DFT results

With DFT (LDA), we obtain for RhCo7Sc8 (space group Pm-3m) a mean atomic volume of 14.2 Å³/atom.
With DFT-r2SCAN, we obtain for MnDyB4 (space group Pbam) a shear modulus G of 196 GPa and an elastic modulus of 439 GPa.
Calculations on Sn10Au3Ag3P12 (space group R3m) (temperature: 300) with r2SCAN+rVV10 yield a lattice thermal conductivity κ_L in the c direction at 300 K from the phonon BTE with the r2SCAN functional of 0.49 W/m·K.
Calculations on Cs2AgIn2GaTe6 (space group C2/c) (temperature: 300, mass of: Ga, mass: 114.8) with Boltzmann equation in r2SCAN, with Ga's mass set to 114.8 yield a share of κ_lat due to interband phonon tunnelling at 300 K (r2SCAN, Boltzmann equation, mass substitution on one element) of 36.30 %, a four-phonon scattering fraction for heat-carrying modes at 300 K from the Boltzmann transport equation with r2SCAN and an altered atomic mass for one element of 18.5 %, a κ-weighted median phonon MFP at 300 K with mass substitution on one element (Boltzmann transport, r2SCAN meta-GGA) of 20.0 nm, a κ_L along a at 300 K (BTE, r2SCAN, one element's mass modified) of 0.42 W/m·K, a b-direction κ_ph at 300 K from the Peierls–Boltzmann equation at the r²SCAN level, with one element assigned a different atomic mass of 0.40 W/m·K and a phonon thermal conductivity in the c direction at 300 K from the BTE with r2SCAN force constants and one element assigned a different mass of 0.23 W/m·K.
Calculations on Zn2CuTe2I (space group P3m1) with HSEsol yield a total magnetic moment per atom of 0.00 μ_B/atom.
With r2SCAN's bands fitted to HSE06's (without spin-orbit coupling), we obtain for Tl3KTe2SeS (space group P2_1) (temperature: 300, bands: hse06, carriers: electrons, doping: 19) a HSE06 energy gap E_g of the underlying band structure of 1.26 eV.
With DFT-r2SCAN, we obtain for LaPd2Hg3 (space group P6/mmm) a bulk modulus B of 93 GPa.
Calculations on Hf2Au3 (space group I4/mmm) with r2SCAN+rVV10 yield a calculated band-gap energy of 0.00 eV.
Calculations on V4CaO9 (space group P4/n) with r2SCAN+U yield a bulk modulus B of 65 GPa.
Calculations on a (102) slab of Ga2HgSiP4 (space group I-4) with DFT-r2SCAN yield a specific surface energy of 0.76 J/m².
Calculations on a (112) slab of W3Ti (space group Immm) with DFT-r2SCAN yield a specific surface energy of 3.08 J/m².
Calculations on PdAg2O3 (space group P6_3cm) with r2SCAN's bands fitted to HSE06's (with spin-orbit coupling) yield a bandgap of the input band structure (HSE06 with SOC) of 1.39 eV.
Calculations on IrTaO4 (space group I41md) with r2SCANh yield a calculated minimum direct band gap of 2.22 eV, a calculated E_g^SOC of 2.11 eV, a volumetric mass density of 10.73 g/cc and a decomposition energy (negative if stable) of 60 meV atom⁻¹.
Calculations on NbMg3N3F (space group R3m) with DFT-r2SCAN yield a volumetric mass density of 4.28 g/cc, a decomposition energy (negative if stable) of 160 meV atom⁻¹, a cohesive energy of 4.86 eV per atom and a Fermi-level density of states of 0.21 per eV per atom.
With vdW-DF3-opt2, we obtain for Ga3SiAsTeSe2 (space group P3m1) a mean atomic volume of 25.6 Å³/atom.
With MPB, on r2SCAN+rVV10 with the gap of HSE06, we obtain for SiB6As (space group P-1) a minimum wavelength for anomalous GVD in a waveguide of 547 nm.
Calculations on ZnCuYP2 (space group P3m1) (temperature: 300) with Boltzmann equation in PET-MAD, on a structure that the potential relaxed and DFT didn't yield a MLIP-BTE fraction of phonon thermal conductivity arising from intermode tunneling at 300 K of 1.84 %, a fractional four-phonon scattering rate Γ_4/Γ_tot of heat-carrying phonons at 300 K from the Boltzmann transport equation (BTE) using an ML interatomic potential of 24.5 %, a phonon mean free path at which the normalized cumulative κ_L reaches 0.5 (BTE with an MLFF, T = 300 K) of 39.5 nm, a κ_lat (a axis, 300 K, MLIP-BTE) of 5.96 W/m·K, a MLIP-based phonon thermal conductivity in the b direction at 300 K from Boltzmann transport theory of 5.96 W/m·K and a phonon thermal conductivity along the c axis at 300 K from the BTE with an ML potential of 3.33 W/m·K.
Calculations on Pd2Sr3BaO6 (space group Pmm2) with DFT-r2SCAN yield a mean atomic volume of 15.7 Å³/atom.
With DFT-r2SCAN, we obtain for Ni3K6Sb2P4 (space group Cmcm) a mean atomic volume of 26.8 Å³/atom.
With r2SCAN, with independent particles, we obtain for ThCr2Si2-type Ir2PrSi2 a film extinction coefficient at 193 nm of 2.02, a film n at 193 nm of 2.11 and a thickness giving an optical density (OD) of 3 at a wavelength of 193 nm of 52 nm.
Calculations on InGa4N5 (space group I-4m2) (temperature: 300) with Boltzmann equation in r2SCAN yield an average lattice thermal conductivity at 300 K (r2SCAN) of 90.9 W/m·K, a κ_lat along the lowest-conductivity axis (T = 300 K, BTE, r²SCAN) of 57.20 W/m·K, an anisotropy factor κ_lat(max)/κ_lat(min) at T = 300 K from the BTE with the r2SCAN meta-GGA of 1.88, a ⟨Γ/ω⟩ (phonon BTE, r2SCAN, 300 K) of 0.20 % and a ratio of coherence conductivity κ_c to total lattice thermal conductivity κ_L at 300 K (BTE with the r2SCAN functional) of 0.00 %. As measured, InGa4N5 (alloy, P63mc) has a thermal conductivity of 4.7 W/(m K) (film, doped, 125 nm, along c, 295 K, time-domain thermoreflectance).
With G0W0 with spin-orbit coupling, we obtain for Ta2BaO6 (space group Fm-3m) a calculated band-gap energy of 3.54 eV. In the lab, Ta2BaO6 (orthorhombic) shows a band gap of 4.1 eV.
With r2SCAN with the gap of HSE06, with independent particles, we obtain for Bi2YO4I (space group P4/mmm) a film extinction coefficient at 248 nm of 1.02 and a film n at 248 nm of 2.98.
With r2SCAN+rVV10, we obtain for As2S3 (space group P21) a volumetric mass density of 3.27 g/cc, a decomposition energy (negative if stable) of 11 meV atom⁻¹ and a cohesive energy of 3.23 eV per atom. As measured, As2S3 (phase not stated) has a density of 3.5 g/cm³ and a cohesive energy of 3.32 eV per atom (heats of formation).